Computed values

## gamma-CuBr
PET-OMAD-S (machine-learned potential) results
atomic volume: 21.8 Å3/atom
lab value: volume 23.03 Å³/atom (diffraction)

## NaS [Pm3̄m]
GGA-PBEsol results
density: 2.442 g/cm³
avg. NN distance rNN: 2.897 Å
a-axis lattice constant: 3.345 Å
minimum distance from Na to any other atom: 2.897 Å
lab value: NaS (α, Na2O2 type, P-62m): density 2.01 g/cm³